Computed values

## monoclinic Ca4SnPbO8 (P2/m), (100) in-plane biaxial strain of -3%
DFT (r2SCAN) results
⟨σ_∥⟩ (tension positive): -8.445 GPa

## trigonal HgSiBi2 (P3m1), at 4.5 GPa
DFT (PBEsol) results
volume per atom: 30.9 Å³ per atom

## rhombohedral Hf2Ta2NbC5 (R-3m), (0001) in-plane biaxial strain of -1%
DFT (PBE) results
density of states N(E) averaged over approximately E_F ± 0.2 eV: 0.260 states/eV per atom
strain energy E_s: 4.436 meV per atom
⟨σ_∥⟩ (tension positive): -6.282 GPa

## cubic VRuSi (F-43m)
r²SCAN+rVV10 results
E_form: -0.29 eV atom⁻¹

## rhombohedral ScAlN2 (R-3m)
DFT (PBEsol) results
volume per atom: 9.7 Å³ per atom

## SiO2 (P6222), +1% biaxial strain in the (11-20) plane
BKS (force field) results
volume per atom: 13.9 Å³ per atom
lab value: unstrained SiO2 (P6222): volume = 13.23 Å³/atom (diffraction)

## Ba2SrTi3O9 (Amm2)
DFT (PBEsol) results
calculated bandgap energy: 1.99 eV

## alpha-Sn
PET-OMat-S (machine-learned potential) results
bulk modulus: 34 GPa
lab value: bulk modulus = 42.6 GPa (α (diamond cubic))